* TiNiCuAl (F-43m), (110) surface plane, film thickness 10.4 Å: r²SCAN calculated electronic band gap 0.0 eV
* TaIr₂ (I4₁/amd), (001) surface plane, film thickness 12.0 Å: HSE03 calculated electronic band gap 0.0 eV
* HgBi₂ (P-3m1), (0001) surface plane, film thickness 10.7 Å: HSE calculated electronic band gap 0.0 eV
* SnPo (F-43m), (110) surface plane, film thickness 12.7 Å: HSE12 calculated electronic band gap 0.6 eV
* CoPd₂ (C2/m): HISS calculated electronic band gap 0.0 eV
* PtAg₂ (P2/m), (100) surface plane, film thickness 6.9 Å: GGA-PBEsol calculated electronic band gap 0.0 eV
* Ba₂Sr₆Ca (C2/m), (110) surface plane, film thickness 10.8 Å: optPBE-vdW calculated electronic band gap 0.0 eV
* CuCdAlS₃ (Cm): HSE calculated electronic band gap 1.9 eV
* Ca₆SnSiO₂ (Fm-3m): HSE calculated electronic band gap 0.4 eV
* Ca8SnPbO10 (P4): r²SCAN calculated electronic band gap 2.4 eV
* BaCrO₄ (barium chromate(VI)) (I4₁/a): HSE calculated electronic band gap 4.1 eV; vs lab value: BaCrO4 (Pnma): band gap = 2.63 eV
* AuAg5 (P-62m), (10-10) surface, 4.3 Å film: HSE calculated electronic band gap 0.0 eV
* Rb2Bi2O5 (P1): GW (G0W0 from r2SCAN) (remark: doubtful: the cells may differ in a second way, such as a distortion that only some of them made, so their differences needn't come from the stated change) calculated electronic band gap 3.7 eV
* Zr₂AuAg (P4mm), (110) surface plane, film thickness 7.4 Å: r²SCAN calculated electronic band gap 0.0 eV
* KAlSeS (C2): SCAN calculated electronic band gap 3.6 eV
* SmSF (P4/nmm), (100) surface, 3.9 Å film: GGA-PBEsol calculated electronic band gap 0.0 eV; vs lab value: bulk SmSF (P4/nmm): band gap = 2.53 eV (optical absorption edge)
* Tl₅InS₄ (C2/m): HSE calculated electronic band gap 0.9 eV
* AlSiO₃ (P-31m), (10-10) surface plane, film thickness 16.4 Å: rev-vdW-DF2 calculated electronic band gap 3.7 eV
* Sc₅Co₂ (C2/c), (001) surface plane, film thickness 12.6 Å: r2SCAN+rVV10 calculated electronic band gap 0.0 eV
* AgZn₂GaO₄ (I-42m), (100) surface plane, film thickness 12.0 Å: HISS calculated electronic band gap 2.6 eV
* PoHgSe₂ (C2/m), atomically thin sheet, 4L: DFT-LDA calculated electronic band gap 0.4 eV
* MAB phase Mo2AlB2 (Cmmm): r²SCAN calculated electronic band gap 0.0 eV
* TiTa₅ (P2₁/m), (001) surface plane, film thickness 16.0 Å: HISS calculated electronic band gap 0.0 eV
* Y₄GaScN₆ (C2/m): HSE calculated electronic band gap 1.6 eV
* Cd₅S₂Se₃ (C2), (100) surface plane, film thickness 9.5 Å: HSE calculated electronic band gap 1.8 eV
* Ta₄W₅ (P-3m1), (10-10) surface plane, film thickness 7.8 Å: HSE calculated electronic band gap 0.0 eV
* hexagonal barium dibromide: evGW0@r2SCAN calculated electronic band gap 6.1 eV
* Ca₃SiN₃ (R-3): HSE calculated electronic band gap 1.1 eV
* Sn3Se4S2 (Cm): HSE06+D3(BJ) calculated electronic band gap 1.4 eV
* CdSnO3 (Pnma), (001) surface, 11.0 Å film: WC calculated electronic band gap 0.7 eV; vs lab value: bulk CdSnO3 (Pnma): band gap = 3.0 eV (powder)
* NbS2 (P42/mnm): PBEsol+DMFT calculated electronic band gap 0.0 eV; vs lab value: NbS2 (2H, P63/mmc): band gap = 0 eV (a metal, no gap)
* La₂GeI₂ (P-3m1): HSE06+D3(BJ) calculated electronic band gap 0.7 eV